{"compound": "Be4 O5 Sr1", "space_group": "C2", "method": "HSEsol", "mean atomic volume [Å³/atom]": 9}
{"compound": "Ac1 I2 O2 Sm1", "space_group": "Pmma", "method": "r2SCAN", "mean atomic volume [Å³/atom]": 28}
{"compound": "C3 Ta2 V2", "space_group": "C2/m", "method": "r2SCAN", "mean atomic volume [Å³/atom]": 11}
{"compound": "ThHfC2", "space_group": "R-3m", "method": "r2SCAN", "mean atomic volume [Å³/atom]": 16}
{"compound": "Ca1 Ga2 Nd2 O7", "space_group": "Cmc2₁", "method": "r2SCAN", "mean atomic volume [Å³/atom]": 12}
{"compound": "In14 Mg1 O24 Tc1", "space_group": "P-1", "method": "HSEsol", "mean atomic volume [Å³/atom]": 12}
{"compound": "TmHO", "space_group": "Pnma", "method": "rev-vdW-DF2", "mean atomic volume [Å³/atom]": 12}
{"compound": "lanthanum magnesium titanate (La₂MgTiO₆)", "space_group": "P2₁/c", "method": "HSE06", "mean atomic volume [Å³/atom]": 12, "experiment": "volume 12.10 Å³/atom (diffraction)"}